Simulation summary

compound & space group & system & method & remark & result & measured \\
\hline
TiGe2 & I4/mmm & on the lattice of WGe2 & r2SCAN & - & electronic DOS in a window of about ±0.2 eV centered on the Fermi energy 0.795 states/eV per atom; mean Fermi velocity ⟨v$_F$⟩ 4.792 10⁵ m/s & - \\
Ga$_2$Sc$_4$N$_3$P$_3$ & P3m1, trigonal & - & HSEsol & - & electron band mass 0.33 m0 & - \\
La$_3$Y$_2$LuO$_9$ & P3m1, trigonal & -0.75% biaxial strain in the (10-10) plane & CHGNet 0.3.0 (machine-learned potential) & - & volume 15 A^3/atom & - \\
USb$_2$O$_6$ & P$\bar{3}$m1, trigonal & - & MACE-MPA-0 (machine-learned potential) & - & volume 13 A^3/atom & USb2O6 (C2/m): volume 14.96 Å³/atom (diffraction) \\
GaCoF$_6$ & R$\bar{3}$, rhombohedral & at 7.5 GPa & r2SCAN & - & electronic DOS in a window of about ±0.2 eV centered on the Fermi energy 0.625 states/eV per atom; spin polarization near the Fermi level -100 %; largest local spin magnetic moment μ$_{spin}$ 3.240 μ_B & - \\
C8H20Cu2I2N4S4 & P-1 & at 0.5 GPa & HSE06+D3(BJ) & - & calculated bandgap energy 3.2 eV & - \\
TaP & I4$_1$md, tetragonal & -1% uniaxial strain along [001] & SCAN+rVV10 & - & volume 15 A^3/atom & - \\
RuCoNi$_2$Si$_8$ & R$\bar{3}$m, rhombohedral & at 6 GPa & BEEF-vdW & - & volume 13 A^3/atom & - \\
PbBi2HfO6 & R3 & - & SCAN & - & volume 15 A^3/atom & - \\
Pb2MgZnSe4 & Pmmm & - & MACE-MPA-0 (machine-learned potential) & - & lowest optical phonon frequency at Γ (imaginary shown as negative) -91.74 1/cm & - \\
Rb2TeSeS4 & P1 & +2.4% uniaxial strain along [001] & r²SCAN+D3(BJ)-ATM & - & hole effective mass m$_h$* harmonically averaged over directions 1.298 m0; strain energy E$_s$ 0.719 meV per atom; applied uniaxial stress (σ > 0 for tension) 0.308 GPa & - \\
Co$_2$AgAl$_3$ & P3m1, trigonal & on the lattice of Co2CuAl3 & v2-sregTM & - & magnetic moment 0.5 μ_B/atom & - \\
ordered HgS$_{0.5}$Te$_{0.5}$ & Pmc2$_1$, orthorhombic & on the lattice of Pb2STe & HSE06 & - & calculated minimum direct energy gap 0.491 eV & - \\
Cs$_2$CdTiO$_4$ & I$\bar{4}$, tetragonal & - & r²SCAN+D3(BJ) & - & volume 20 A^3/atom & - \\
AsOF & Cc, monoclinic & - & r2SCAN & - & calculated minimum direct energy gap 4.758 eV & - \\
VNi$_2$Si & P2$_1$/m, monoclinic & at 15 GPa & r2SCAN & - & electronic DOS in a window of about ±0.2 eV centered on the Fermi energy 0.588 states/eV per atom & - \\
Fe2NiZnC & P4/mmm & spins 120° spiral & PBEsol & - & electronic DOS in a window of about ±0.4 eV centered on the Fermi energy 0.877 states/eV per atom; largest local spin magnetic moment μ$_{spin}$ 1.537 μ_B; energy difference E − E(ferromagnetic start) 24.01 meV per Fe atom & - \\
cubic BaVO$_3$ & - & +3% uniaxial strain along [111], other dimensions held & LDA & doubtful & largest local spin magnetic moment μ$_{spin}$ 0.000 μ_B & - \\
NaAc$_2$FeSe$_6$ & Fm$\bar{3}$m, cubic & - & HISS & - & largest local spin magnetic moment μ$_{spin}$ 3.561 μ_B & - \\
TiW5Al2 & P-4m2 & - & HSE06 & - & bulk modulus K 246 GPa & - \\
rock-salt ZrN & Fm$\bar{3}$m, cubic & - & WC & - & electronic DOS in a window of about ±0.4 eV centered on the Fermi energy 0.317 states/eV per atom & - \\
ordered In$_{0.5}$Al$_{0.5}$Te & Pnma, orthorhombic & - & PBEsol & without LO-TO splitting & highest-frequency Γ mode without LO–TO splitting 345 1/cm & - \\
RbMg$_4$Sb$_3$ & P4/mmm, tetragonal & - & PBEsol & doubtful & ε(0) 16 & - \\
MgZnTe2 & Pmn21 & - & r2SCAN & - & volume 31 A^3/atom & - \\